First-principles data

Compound	Space group	Method	Result	experimental value
intermetallic CaCo3Ni2	P6/mmm, no. 191	r²SCAN	volume 13.8 Å³ per atom	-
Mg6Al2O9 (magnesium aluminum oxide)	P-31m, no. 162	r2SCANh	magnetic moment per atom 0.00 μ_B/atom	-
tantalum borate (TaBO4)	I4_1/a, no. 88	r2SCANh	theoretical smallest direct gap 4.64 eV; crystallographic density D_x 8.78 g/cc; decomposition energy (negative if stable) 211 meV per atom	TaBO4 (behierite, I41/amd): density 7.86 g/cm³
As4O3S3	R-3	r2SCAN+D4	magnetic moment per atom 0.00 μ_B/atom	-
CoFe4GaO8	P21	r2SCAN+U	theoretical smallest direct gap 0.86 eV	-
Mn2OCl4	P-1, no. 2	r²SCAN	crystallographic density D_x 2.97 g/cc; decomposition energy (negative if stable) 88 meV per atom; cohesive energy of the solid 3.53 eV per atom	-
UCo2Ge2 (uranium cobalt germanide)	C2/m, no. 12	r²SCAN	crystallographic density D_x 10.60 g/cc; decomposition energy (negative if stable) 64 meV per atom; cohesive energy of the solid 4.88 eV per atom; total DOS at the Fermi energy 0.71 per eV per atom	-
quartz (silica)	P3_221, no. 154	G0W0@r2SCAN	smallest direct quasiparticle gap from G0W0 on top of r2SCAN 10.06 eV; r2SCAN-based G0W0 direct–fundamental gap difference 0.31 eV	SiO2 (P42/mnm): optical gap 8.75 eV (single crystal, 290 K, optical absorption threshold)